{"formula": "Ta2AuAl", "sg": "I4/mmm, no. 139", "xc": "SevenNet-l3i5 (machine-learned potential)", "mean atomic volume [Å³ per atom]": 17}
{"formula": "Co2Ni3Ag", "sg": "P4/mmm, no. 123", "xc": "SevenNet-0 (machine-learned potential)", "c44 [GPa]": 64.65, "polycrystalline Poisson's ratio ν (Hill average)": 0.367, "longitudinal sound speed in the polycrystalline material [km/s]": 5.317, "S-wave velocity of the polycrystalline material [km/s]": 2.439, "elastic-constant Debye temperature TD [K]": 355.7}
{"formula": "PdCu2Ag", "sg": "P4/mmm, no. 123", "xc": "DFT (PBEsol)", "remark": "doubtful: differences from other cells or methods may come from unequal k-meshes, smearings or other settings", "average linear thermal expansion coefficient at 300 K [10⁻⁶/K]": 13.47, "Gruneisen gamma at 300 K": 2.179}
{"formula": "RbTlS5", "sg": "Cm, no. 8", "xc": "MACE-MPA-0 (machine-learned potential)", "remark": "doubtful: it relaxed to a cell whose proportions differ from the given one's by over 8%", "Voigt–Reuss–Hill shear modulus [GPa]": 3.14, "Hill Young's modulus EH [GPa]": 7.96, "polycrystalline Poisson's ratio ν (Hill average)": 0.267, "longitudinal sound speed in the polycrystalline material [km/s]": 1.744, "S-wave velocity of the polycrystalline material [km/s]": 0.984, "elastic-constant Debye temperature TD [K]": 101.7}
{"formula": "V4SiSe8", "sg": "F-43m", "xc": "rMS-RPBEl", "total magnetic moment per atom [Bohr magnetons per atom]": 0.3}
{"formula": "TiB", "sg": "Pnma, no. 62", "xc": "SG4", "density of states N(E) averaged over approximately EF ± 0.4 eV [states/eV per atom]": 0.536}
{"formula": "IrSb3", "sg": "Im-3, no. 204", "case": "(111) plane strained biaxially by -1.6%", "xc": "hybrid DFT (HSE06)", "calculated E_gap [eV]": 0.7}
{"formula": "LuCo2BGe", "sg": "I4mm", "xc": "DFT (PBEsol)", "mean atomic volume [Å³ per atom]": 13}
{"formula": "AgAlSnS4", "sg": "I-4, no. 82", "xc": "DFT-LDA", "calculated E_gap [eV]": 1.7}
{"formula": "Y2C", "sg": "P-3m1, no. 164", "xc": "PET-OMat-S (machine-learned potential)", "mean atomic volume [Å³ per atom]": 23, "experiment": "Y2C (R-3m): volume = 22.71 Å³/atom (diffraction)"}
{"formula": "SrCa2LaRu", "sg": "P4/mmm, no. 123", "xc": "DFT (r2SCAN)", "enthalpy of formation [eV atom⁻¹]": -0.1}
{"formula": "Sr2CaSe3", "sg": "P-3m1, no. 164", "xc": "PET-OMAD-S (machine-learned potential)", "lowest optical-branch frequency at the BZ center (negative for an imaginary mode) [cm⁻¹]": 78.58, "mean phonon thermal conductivity κph at a temperature of 300 K [W/m-K]": 7.112, "κL (⊥ c, 300 K) [W/m-K]": 7.211, "c-axis phonon thermal conductivity κph at T = 300 K [W/m-K]": 6.912, "directionally averaged lattice thermal conductivity at 300 K without isotope scattering [W/m-K]": 7.393}
{"formula": "CaCu2Sn2", "sg": "C2/m, no. 12", "xc": "PET-MAD-S 1.6 (machine-learned potential)", "enthalpy of formation [eV atom⁻¹]": -0.3}
{"formula": "CaPbSeO6", "sg": "P312, no. 149", "xc": "DFT (PBEsol)", "lowest optical-branch frequency at the BZ center (negative for an imaginary mode) [cm⁻¹]": 73.55, "relative permittivity εr (electronic contribution, averaged over directions)": 4.347, "orientationally averaged refractive index in the long-wavelength limit": 2.085, "optical birefringence (extraordinary minus ordinary)": -0.340}
{"formula": "chalcopyrite CuGaS2", "sg": "I-42d, no. 122", "case": "(001) plane strained biaxially by +1.5%", "xc": "DFT-LDA", "lowest optical-branch frequency at the BZ center (negative for an imaginary mode) [cm⁻¹]": 88.03}
{"formula": "Ge2BiSbSe5", "sg": "Cm, no. 8", "xc": "DFT (PBEsol)", "remark": "doubtful: the gap is so narrow that the bands may be crossed or inverted", "calculated Eg (direct) [eV]": 0.206}
{"formula": "BaZrO3", "sg": "C2221, no. 20", "case": "in the unit cell of BaTiO3", "xc": "DFT (r2SCAN)", "remark": "without LO-TO splitting", "maximum zone-center phonon frequency (no LO-TO splitting) [cm⁻¹]": 974, "experiment": "unstrained BaZrO3 (cubic perovskite, Pm-3m): highest zone-centre phonon = 516 cm⁻¹ (single crystal, infrared reflectivity with Kramers-Kronig analysis)"}
{"formula": "HfNbF6", "sg": "Fm-3m", "xc": "DFT (r2SCAN)", "remark": "doubtful: the cells may be in different spin or electronic states, so their differences needn't come from the stated change", "lowest optical-branch frequency at the BZ center (negative for an imaginary mode) [cm⁻¹]": 66.34}
{"formula": "Sr2MgAl", "sg": "P4mm, no. 99", "xc": "SevenNet-0 (machine-learned potential)", "enthalpy of formation [eV atom⁻¹]": 0.0}
{"formula": "RbBaAs", "sg": "F-43m, no. 216", "xc": "DFT (PBEsol)", "mean atomic volume [Å³ per atom]": 40}
{"formula": "LaIr2Al3", "sg": "P6/mmm, no. 191", "xc": "DFT (r2SCAN)", "ρλ product along [001] [10⁻¹⁶ Ω m²]": 7.462}
{"formula": "HfTaAg", "sg": "P4/nmm, no. 129", "xc": "DFT (PBEsol)", "bulk modulus B0 [GPa]": 151}
{"formula": "CaCo3B", "sg": "Pm-3m", "xc": "hybrid DFT (HSE06)", "calculated E_gap [eV]": 0.0}
{"formula": "MgBe3H4F4", "sg": "C2, no. 5", "xc": "hybrid DFT (HSE06)", "calculated E_gap [eV]": 7.3}